In$_2$SeMoO$_8$ (space group Cmmm, no. 65) | PBEsol | mean atomic volume: 12 Å3/atom
HfSnO4 (space group Cmmm), -0.5% biaxial strain in the (001) plane | PBEsol | mean atomic volume: 12 Å3/atom
CrTiAs2 (space group P-3m1) | SevenNet-0 (machine-learned potential) | mean atomic volume: 17 Å3/atom
MoNi$_2$ (space group P6/mmm, no. 191) | WC | mean atomic volume: 12 Å3/atom
AcSBr (space group P4/nmm), -1.2% uniaxial strain along [001] | PET-MAD-S 1.6 (machine-learned potential) | mean atomic volume: 31 Å3/atom
In$_6$GaSbAs$_6$ (space group R3m, no. 160) | r2SCAN+D3(BJ)-ATM | mean atomic volume: 28 Å3/atom
Sr (space group Fm-3m) | PBEsol | mean atomic volume: 52 Å3/atom [expt.: volume = 56.32 Å³/atom (diffraction)]
LaAuCuGa (space group R3m, no. 160) | HSE06 | mean atomic volume: 21 Å3/atom
β-silver aluminium oxide, uniaxially strained by +1.5% along [001] | PET-OMat-S (machine-learned potential) | mean atomic volume: 13 Å3/atom [expt.: unstrained AgAlO2 (Pna21): volume = 12.73 Å³/atom (diffraction)]
RbKCaSnO4 (space group P2/m), -1.5% biaxial strain in the (001) plane | PBEsol+D3 | mean atomic volume: 15 Å3/atom
LiBrF$_2$ (space group R$\bar{3}$m, no. 166) | HSE06 | mean atomic volume: 15 Å3/atom
SrAg$_2$Se$_2$ (space group P$\bar{3}$m1, no. 164) | PBEsol | mean atomic volume: 24 Å3/atom
Nb3Ga2 (space group P4/mbm) | HSE06 | mean atomic volume: 17 Å3/atom [expt.: volume = 16.77 Å³/atom (diffraction)]
AgIn2SnBi (space group P3m1) | HSE06 | mean atomic volume: 28 Å3/atom
LuIr (space group P6$_3$/mmc, no. 194), uniaxially strained by +1.2% along [0001] | HSE12s | mean atomic volume: 21 Å3/atom [expt.: unstrained LuIr (Pm-3m): volume = 18.50 Å³/atom (diffraction)]
TiVNi$_6$ (space group Cmmm, no. 65) | SOGGA | mean atomic volume: 11 Å3/atom
TiNiCuAl (space group F$\bar{4}$3m, no. 216), pressurized to 4 GPa | r2SCAN | mean atomic volume: 13 Å3/atom
Sr$_3$InO (space group Pm$\bar{3}$m, no. 221) | LDA+U | mean atomic volume: 26 Å3/atom
CdZn4S2Te3 (space group R3m) | r2SCAN+D3(BJ) | mean atomic volume: 26 Å3/atom
Ga$_4$P$_3$Bi (space group R3m, no. 160) | r2SCAN | mean atomic volume: 23 Å3/atom
TaSn$_3$S$_5$Te$_2$Se (space group Pm, no. 6) | r2SCAN+rVV10 | mean atomic volume: 26 Å3/atom
ordered YSb$_{0.5}$As$_{0.5}$ (space group P4/mmm, no. 123) | PBEsol | mean atomic volume: 26 Å3/atom
ScV2Ga4 (space group I4/mmm) | r2SCAN+SOC | mean atomic volume: 15 Å3/atom
PtCuS$_2$ (space group Pmna, no. 53) | PBEsol | mean atomic volume: 18 Å3/atom